First-principles data

## TiOsGe in Ima2, #46, with b the longest axis and c the shortest
DFT-r2SCAN results
a: 7.228 Å
lattice constant b: 11.334 Å
unit-cell parameter c: 6.576 Å

## layered hexagonal phase of GaN with a scandium cation fraction of 33.3%, constrained to stay flat, in-plane lattice fixed to that of wurtzite (0001) at +2% biaxial strain, one Ga₃₂Sc₁₆N₄₈ special quasirandom structure
DFT-r2SCAN results
remark: not checked against measurements
lattice constant a: 3.371 Å
c lattice parameter: 4.719 Å

## polar Pca2₁ Hf₀.₅Zr₀.₅O₂ containing Ba on 6.25% of cation sites together with compensating O-site vacancies on 3.12% of O sites, film orientation (111), +2% biaxial strain, Hf₁₅Zr₁₅Ba₂O₆₂ simulation cell, one quasi-random structure
r2SCAN+rVV10 results
remark: not checked against measurements; the polar phase is strongly distorted
lattice constant a: 5.291 Å
b: 5.084 Å
c lattice parameter: 5.158 Å

## zinc blende AlN co-doped with 12.5% Zn and 4.17% Mo on the cation sites, zero stress, one Al₄₀Zn₆Mo₂N₄₈ special quasirandom structure (SQS)
DFT-PBEsol results
remark: not checked against measurements
lattice constant a: 4.419 Å

## rock-salt AlN doped with 25 at.% Y (cation basis), zero stress, one Al₃₆Y₁₂N₄₈ special quasirandom structure (SQS)
DFT (LDA) results
remark: not checked against measurements
lattice constant a: 4.287 Å

## wurtzite AlN with Zn on 25% of the cation sites and Si on 25% of the cation sites, stress-free, one quasi-random Al24Zn12Si12N48 cell
DFT-PBEsol results
remark: not checked against measurements
lattice constant a: 3.101 Å
c lattice parameter: 5.015 Å

## perovskite-type PbTiO₃, (001) film, biaxial ε∥ = +2%, SG Amm2, pc axes a ≤ b
r2SCAN+rVV10 results
remark: not checked against measurements
a: 4.066 Å
lattice constant b: 4.066 Å
unit cell parameter c: 3.838 Å
cell volume divided by the number of formula units: 63.45 Å^3
average cation–anion–cation bond angle between linked octahedra: 165.2 deg

## layered hexagonal (held flat) AlN with Y on 8.33% of the cation sites, with the dopants filling whole columns along c, stress-free, Al44Y4N48 cell
DFT (LDA) results
remark: not checked against measurements
lattice constant a: 3.315 Å
c lattice parameter: 4.273 Å

## layered hexagonal phase of Al₀.₇₅Sc₀.₂₅N with a gallium cation fraction of 16.7%, constrained to stay flat, zero stress, one Al₂₈Sc₁₂Ga₈N₄₈ special quasirandom structure (SQS)
DFT (LDA) results
lattice constant a: 3.379 Å
c lattice parameter: 4.267 Å

## AlN (wurtzite), Mg content 16.7% and Sn content 16.7% of cation sites, zero stress, one Al₃₂Mg₈Sn₈N₄₈ special quasirandom structure (SQS)
DFT-HSE06 results
remark: not checked against measurements
lattice constant a: 3.208 Å
c lattice parameter: 5.130 Å

## WBe₁₂ in I4/mmm, #139
DFT-r2SCAN results
a: 7.195 Å
unit-cell parameter c: 4.195 Å
experiment: a = 7.22, c = 4.224 Å (ThMn12 type, X-ray diffraction)

## ZrO₂ in the polar orthorhombic Pca2_1 phase, (001) film, 0% epitaxial strain
r2SCAN+rVV10 results
remark: not checked against measurements
lattice constant a: 5.271 Å
b: 5.061 Å
c lattice parameter: 5.083 Å

## rock-salt YS in Fm-3m
DFT-PBEsol results
a: 5.4598 Å
experiment: a = 5.466 Å

## Pca2₁ ZrO₂ with La on 3.12% and Nb on 3.12% of the cation sites, zero stress, one Zr₃₀LaNbO₆₄ special quasirandom structure (SQS)
r2SCAN+rVV10 results
remark: not checked against measurements
lattice constant a: 5.284 Å
b: 5.078 Å
c lattice parameter: 5.099 Å

## rutile TiO2, (110) film at +1% biaxial strain, space group Imma, the ideal rutile cell's axes a ≤ b
DFT (LDA) results
remark: not checked against measurements
a: 4.564 Å
lattice constant b: 4.564 Å
unit cell parameter c: 2.948 Å
cell volume divided by the number of formula units: 30.70 Å^3
maximum deviation of the cell angles from 90°: 0.8 deg

## zinc blende GaN with Nd on 16.7% of the cation sites, stress-free, one quasi-random Ga40Nd8N48 cell
DFT-r2SCAN results
remark: not checked against measurements
lattice constant a: 4.655 Å